Within SevenNet-l3i5 (machine-learned potential), ordered SrHf0.5Ti0.5O3 [P4/mmm] (under an applied pressure of 6 GPa) is found to have a volume of 13 Å³/atom.
Within DFT (PBEsol), PbZnTe2 [I4/mcm] (at 2 GPa) is found to have a volume of 26 Å³/atom.
Within PBE+U, magnesium thallium iron fluoride (MgTl2FeF6) [Cmmm] is found to have a volume of 15 Å³/atom.
Within PET-OMat-S (machine-learned potential), Rb2MnF4 [I4/mmm] is found to have a volume of 19 Å³/atom.
Within r2SCAN meta-GGA, zirconium niobium carbide (ZrNb5C6) [C2/m] is found to have a volume of 12 Å³/atom.
the Ti-Co-Al compound Ti2CoAl3 [P4mm] (under an applied pressure of 7.5 GPa) was studied in WC, where its volume equals 14 Å³/atom.
CePbGa2O6 [R32] (-1.5% uniaxial strain along [0001]) was studied in DFT (PBE), where its volume equals 12 Å³/atom.
Within DFT (PBEsol), Ga2NP [P-4m2] is found to have a volume of 16 Å³/atom.
Within DFT-LDA, Cd4SSe3 [Cm] is found to have a volume of 27 Å³/atom.
ordered HgS0.25Se0.25Te0.5 [P3m1] was studied in DFT (PBE), where its volume equals 33 Å³/atom.
Within SevenNet-l3i5 (machine-learned potential), ScGaN2 [P4/mmm] is found to have a volume of 11 Å³/atom.
In the lab, MgLu2S4 (Fd-3m) shows a volume of 23.44 Å³/atom (diffraction). Within MACE-MPA-0+D3(BJ) (machine-learned potential), magnesium lutetium sulfide (MgLu2S4) [I-42d] is found to have a volume of 19 Å³/atom.
the Mo-Mn-Ir compound MoMn5Ir2 [Amm2] ((010) biaxial strain, ε = +0.8%) was studied in MACE-MPA-0 (machine-learned potential), where its volume equals 13 Å³/atom.
platinum palladium nickel silicide (PtPdNi2Si4) [Pm] ((010) biaxial strain, ε = -3.6%) was studied in PET-OMat-S (machine-learned potential), where its volume equals 13 Å³/atom.
BaNO2Ta [P4/mmm] was studied in SevenNet-l3i5 (machine-learned potential), where its volume equals 14 Å³/atom.
In the lab, TiB2 (P6/mmm) at ambient pressure shows a volume of 8.59 Å³/atom (diffraction). Within DFT (PBEsol), AlB2-type TiB2 [P6/mmm] (at 8 GPa) is found to have a volume of 8 Å³/atom.
Within DFT (PBE), the Au-Ag-Sn compound Au3AgSn4 [P2/m] is found to have a volume of 24 Å³/atom.
Within vdW-DF-cx, HfZrO4 [I-4m2] is found to have a volume of 14 Å³/atom.
Within DFT (PBE), HfTi3N4 [C2/m] (-1.2% biaxial strain in the (100) plane) is found to have a volume of 10 Å³/atom.
As measured, unstrained GaS (P63/mmc) has a volume of 21.57 Å³/atom (diffraction). beta-GaS ([1-100] axis strained uniaxially by -1.5%) was studied in PET-OMAD-S+D3(BJ) (machine-learned potential), where its volume equals 20 Å³/atom.
Within DFT (PBE), the Er-Fe-Ga compound Er2FeGa8 [P4/mmm] is found to have a volume of 18 Å³/atom.
Within MACE-MPA-0 (machine-learned potential), Ga3InO6 [Cm] is found to have a volume of 12 Å³/atom.
silver copper sulfide (AgCuS2) [P21/c] ((001) biaxial strain, ε = +1.5%) was studied in DFT (PBE), where its volume equals 20 Å³/atom.
Within r2SCAN meta-GGA, ordered Sn0.5Ge0.5 [I-4m2] is found to have a volume of 23 Å³/atom.
cadmium tin selenide (CdSnSe2) [P-6m2] was studied in rVV10, where its volume equals 35 Å³/atom.
Within rSCAN, CrTaC2 [P4/mmm] is found to have a volume of 10 Å³/atom.
Within PET-OMat-S (machine-learned potential), magnesium lead sulfide (Mg3PbS4) [Pm-3m] is found to have a volume of 21 Å³/atom.
Within PBE+D3(BJ), Pt2SSe3 [Cm] (+0.8% biaxial strain in the (100) plane) is found to have a volume of 19 Å³/atom.
Experimentally, unstrained OsSi (P213) has a volume of 13.22 Å³/atom (diffraction). B20 OsSi ((111) biaxial strain, ε = -2%) was studied in DFT (PBE), where its volume equals 13 Å³/atom.
mercury zinc oxide (HgZn6O7) [C2/m] was studied in MACE-MPA-0 (machine-learned potential), where its volume equals 11 Å³/atom.
barium aluminum zirconium oxide (BaAl2ZrO6) [R32] was studied in SCAN, where its volume equals 11 Å³/atom.
ordered TiW0.5Mo0.5C2 [C2/m] was studied in r2SCAN meta-GGA, where its volume equals 10 Å³/atom.